{"formula": "AlCu2S3SeTl", "sg": "#1", "xc": "r2SCAN+rVV10+SOC", "formation energy from the elements [eV atom⁻¹]": -0.6}
{"formula": "Pb2Sn2CdTe5", "sg": "P3m1", "xc": "DFT (LDA)", "remark": "doubtful: it includes the strain energy of another functional's geometry", "formation energy from the elements [eV atom⁻¹]": -0.3}
{"formula": "AlMgPdPt", "sg": "#216", "xc": "r2SCAN+SOC", "formation energy from the elements [eV atom⁻¹]": -0.9}
{"formula": "AgF8LaSr2", "sg": "#139", "xc": "DFT-HSE06", "formation energy from the elements [eV atom⁻¹]": -3.7}
{"formula": "AgCu2Pt", "sg": "#187", "xc": "DFT (LDA)", "formation energy from the elements [eV atom⁻¹]": 0.0}
{"formula": "Cu2Ga3Ta", "sg": "#123", "xc": "vdW-DF2", "formation energy from the elements [eV atom⁻¹]": 0.1}
{"formula": "LiInS2", "sg": "I41/amd", "xc": "MS2", "remark": "doubtful: it includes the strain energy of another functional's geometry", "formation energy from the elements [eV atom⁻¹]": -1.0}
{"formula": "C2LaRu", "sg": "#38", "xc": "DFT-PBEsol", "formation energy from the elements [eV atom⁻¹]": -0.2}
{"formula": "CoPSe", "sg": "#198", "xc": "PET-OMat-S (machine-learned potential)", "formation energy from the elements [eV atom⁻¹]": -0.5}
{"formula": "Pt2Si", "sg": "#139", "expt.": "formation enthalpy = -190 kJ/mol, or -0.64 eV/atom (298.15 K, calorimetry)", "xc": "AM05", "formation energy from the elements [eV atom⁻¹]": -0.8}
{"formula": "Pb3Sn2Se5", "sg": "R-3m", "xc": "DFT-r2SCAN", "formation energy from the elements [eV atom⁻¹]": -0.6}
{"formula": "AgIn5", "sg": "P4/mmm", "xc": "DFT-r2SCAN", "formation energy from the elements [eV atom⁻¹]": 0.0}
{"formula": "MoTiSi3C5", "sg": "P3m1", "xc": "LAK", "formation energy from the elements [eV atom⁻¹]": 0.0}
{"formula": "Cu2S2SiTe", "sg": "#44", "xc": "revTPSS", "remark": "doubtful: it includes the strain energy of another functional's geometry", "formation energy from the elements [eV atom⁻¹]": -0.2}
{"formula": "Ba2GaInO5", "sg": "#46", "xc": "DFT-PBEsol", "formation energy from the elements [eV atom⁻¹]": -2.3}
{"formula": "ordered Ca2NCl0.5I0.5", "sg": "#166", "xc": "r2SCAN+D4", "remark": "doubtful: it includes the strain energy of another functional's geometry", "formation energy from the elements [eV atom⁻¹]": -1.7}